{"formula": "hcp Y", "sg": "P63/mmc", "xc": "revPBE", "spin moment of Y [μB]": 0.00}
{"formula": "FeNbSb half-Heusler", "xc": "HSE06+D3", "elastic constant C33 [GPa]": 409, "elastic constant C44 [GPa]": 83.2, "elastic constant C66 [GPa]": 83.2}
{"formula": "monoclinic LaO4P", "xc": "HSE06+D3", "elastic constant C33 [GPa]": 199, "elastic constant C44 [GPa]": 50.3, "elastic constant C66 [GPa]": 49.5}
{"formula": "theta-CFe3", "xc": "BEEF-vdW", "formation energy [eV per atom]": 0.1, "experiment": "formation enthalpy 25.02 kJ/mol (298 K)"}
{"formula": "half-Heusler NiSnTi", "xc": "vdW-DF3-opt2", "bulk modulus [GPa]": 132, "experiment": "bulk modulus 124.9 GPa"}
{"formula": "chalcopyrite AgFeSe2", "case": "at the r²SCAN equilibrium geometry", "xc": "PBE0", "calculated least direct gap [eV]": 2.49}
{"formula": "URu2Si2", "sg": "I4/mmm", "xc": "B3LYP", "remark": "the same as without the splitting, since it is a metal in B3LYP", "highest phonon at Γ with LO-TO splitting [cm⁻¹]": 374}
{"formula": "Mo2S3", "sg": "P21/m, #11", "xc": "optB86b-vdW", "volume [Å³ per atom]": 16, "experiment": "volume 16.48 Å³/atom (diffraction)"}
{"formula": "zinc-blende ClCu", "case": "r2SCAN+rVV10 optimized structure", "xc": "DFT (r2SCAN)", "remark": "of the electrons alone, at long wavelengths", "refractive index": 2.13, "birefringence": 0.000, "experiment": "refractive index 1.996 (single crystal, at 535 nm, 298 K)"}
{"formula": "Cl7Nb3Se5", "sg": "P21/m, #11", "xc": "DFT (r2SCAN)", "volume [Å³ per atom]": 27, "experiment": "volume 24.81 Å³/atom (diffraction)"}
{"formula": "cubic Laves phase Al2La", "xc": "r²SCANh", "elastic constant C33 [GPa]": 152, "elastic constant C44 [GPa]": 43.2, "elastic constant C66 [GPa]": 43.2}
{"formula": "hcp Os", "xc": "rVV10", "isotropic shear modulus [GPa]": 248, "isotropic Young's modulus [GPa]": 611, "isotropic Poisson's ratio": 0.229, "elastic constant C11 [GPa]": 695, "elastic constant C12 [GPa]": 208, "elastic constant C13 [GPa]": 202, "experiment": "shear modulus 275.2 GPa (single crystal, Hill average of measured single-crystal constants), Young's modulus 620 GPa (hexagonal, 298 K), Poisson's ratio 0.25 (hcp, 298 K, annealed), C11 749.5 GPa (single crystal, 300 K), C12 229.9 GPa (single crystal, 300 K), C13 217.8 GPa (single crystal, 300 K)"}
{"formula": "CY2 electride", "sg": "R-3m, #166", "xc": "r²SCANh", "net magnetic moment [μB per atom]": 0.1}
{"formula": "O3Pb2", "sg": "P21/c, #14", "case": "at the r²SCAN equilibrium geometry", "xc": "r²SCAN0", "calculated least direct gap [eV]": 3.06}
{"formula": "cubic FeGe", "xc": "DFT (PBE)", "net magnetic moment [μB per atom]": 0.5, "experiment": "saturation moment per atom 0.5 μB (B20, bulk, field-saturated helimagnet)"}
{"formula": "orthorhombic SeSn", "sg": "Pnma, #62", "xc": "B3LYP", "calculated least direct gap [eV]": 2.40, "experiment": "smallest direct gap 1.3 eV"}
{"formula": "Br6TeTl2", "sg": "P4/mnc, #128", "xc": "optB88-vdW", "lattice constant a [Å]": 7.333, "lattice constant c [Å]": 11.139, "experiment": "a = 7.468, c = 10.682 Å (diffraction)"}
{"formula": "TlSe-type InTe2Tl", "xc": "DFT (r2SCAN)", "longitudinal speed of sound [km/s]": 2.39, "Debye temperature [K]": 138, "experiment": "Debye temperature 148 K (TlSe type)"}
{"formula": "cubic perovskite BaIrO3", "xc": "vdW-DF3-opt2", "lattice constant a [Å]": 4.028, "experiment": "a = 4.101 Å (diffraction)"}
{"formula": "Rh2SnV", "sg": "I4/mmm, #139", "xc": "vdW-DF-cx", "spin moment of V [μB]": 1.06}
{"formula": "AlB2-type HfB2", "sg": "P6/mmm", "xc": "r²SCAN+D3", "volume [Å³ per atom]": 10, "experiment": "volume 9.90 Å³/atom (diffraction)"}
{"formula": "cubic Laves phase Co2Ta", "xc": "r²SCANh", "volume [Å³ per atom]": 13, "experiment": "volume 12.59 Å³/atom (diffraction)"}
{"formula": "BNaO2", "sg": "R-3c, #167", "xc": "r²SCAN+rVV10", "lattice constant a [Å]": 11.830, "lattice constant c [Å]": 6.255, "experiment": "a = 11.925, c = 6.439 Å (X-ray diffraction)"}
{"formula": "B3Ca4GdO10", "sg": "Cm, #8", "xc": "rVV10", "bulk modulus [GPa]": 104}
{"formula": "half-Heusler TiCoSb", "sg": "F-43m", "xc": "B3LYP", "bulk modulus [GPa]": 145}
{"formula": "montebrasite (AlHLiO5P)", "xc": "r²SCAN0", "calculated band gap [eV]": 9.3}
{"formula": "rock-salt EuSe", "xc": "revPBE+D3", "lattice constant a [Å]": 5.994, "experiment": "a = 6.195 Å"}
{"formula": "S3Th2", "sg": "Pnma, #62", "xc": "vdW-DF2", "net magnetic moment [μB per atom]": 0.0}
{"formula": "orthorhombic Sb2Se3", "sg": "Pnma, #62", "case": "r2SCAN+rVV10 optimized structure", "xc": "r²SCAN+rVV10 with independent particles and G0W0's gap", "electronic permittivity": 14.9, "experiment": "electronic permittivity 13.7 (along a, 300 K, infrared reflectance)"}
{"formula": "Cu2La", "sg": "P6/mmm, #191", "xc": "AM05", "volume [Å³ per atom]": 20, "experiment": "volume 20.76 Å³/atom (diffraction)"}
{"formula": "cubic ClNaO3", "xc": "MS2", "bulk modulus [GPa]": 29, "experiment": "bulk modulus 25.6 GPa (298 K, adiabatic)"}
{"formula": "B2CLuNi2", "sg": "I4/mmm, #139", "xc": "HSE06+D3", "bulk modulus [GPa]": 214}